Simulation summary

We ran DFT (PBEsol) on Ag3Cu3Sn2 [Pmm2] (-0.75% biaxial strain in the (100) plane) and found that its density of electronic states g(E) within roughly 0.2 eV on either side of the Fermi level is 0.254 states/eV per atom and its avg. in-plane stress (+ = tension) is -1.115 GPa.

When trigonal Nb2ZrN3 [P-3m1, trigonal] is calculated with DFT (PBE), the cell volume per atom is 11.1 Å³/atom.

Measurements on unstrained TiMgO3 (R-3) find a highest zone-centre phonon of 714 cm⁻¹ (powder, 293 K, Raman spectroscopy). When monoclinic TiMgO3 [C2/m, monoclinic] (+3% biaxial strain in the (001) plane) is calculated with DFT (PBEsol) (remark: without LO-TO splitting), the top zone-centre optical mode is 799 1/cm.

When tetragonal ZrPbO2Se [P4/mmm, tetragonal] is calculated with DFT (PBE), the a is 4.177 Å, the c-axis lattice parameter is 5.529 Å, the mass density is 7.049 g/cm3 and the ⟨dNN⟩ is 2.397 Å.

When ZnGaInO4 (R-3m) is measured, the band gap is 3.27 eV (powder, optical gap). We ran GW (G₀W₀@PBE) on rhombohedral ZnGaInO4 [R3m, rhombohedral] and found that its calculated E_gap is 2.82 eV.

When SnSi3Ge4 [P-43m] (-0.75% biaxial strain in the (111) plane) is calculated with GFN1-xTB (tight binding), the cell volume per atom is 23.8 Å³/atom.

When trigonal Sn3Ag6Au5 [P3m1, trigonal] is calculated with DFT (PBE), the calculated E_gap is 0.00 eV.

When alpha-SnO [P4/nmm, tetragonal] (-1.5% biaxial strain in the (001) plane) is calculated with PBE+D3(BJ) (remark: without LO-TO splitting), the top zone-centre optical mode is 476 1/cm.

When ZnGaPS [R3m] (-1% biaxial strain in the (0001) plane) is calculated with DFT (PBEsol), the out-of-plane strain ε⊥ for the (0001) orientation is 0.541 %.

In the lab, Zn3P2 (tetragonal, P42/nmc) at ambient pressure shows a band gap of 1.5 eV (direct). We ran HSE06@PBE on cubic Zn3P2 [Ia-3, cubic] (at 15 GPa) and found that its calculated E_gap is 0.86 eV.

When Ge3Si3N8 [P-6] (+3.6% biaxial strain in the (0001) plane, other dimensions held) is calculated with PET-OMat-S (machine-learned potential), the strain energy per atom is 42.49 meV per atom and the avg. in-plane stress (+ = tension) is 15.15 GPa.

When trigonal HfWS3Se [P3m1, trigonal] is calculated with HSE06 hybrid DFT, the calculated E_gap is 0.00 eV.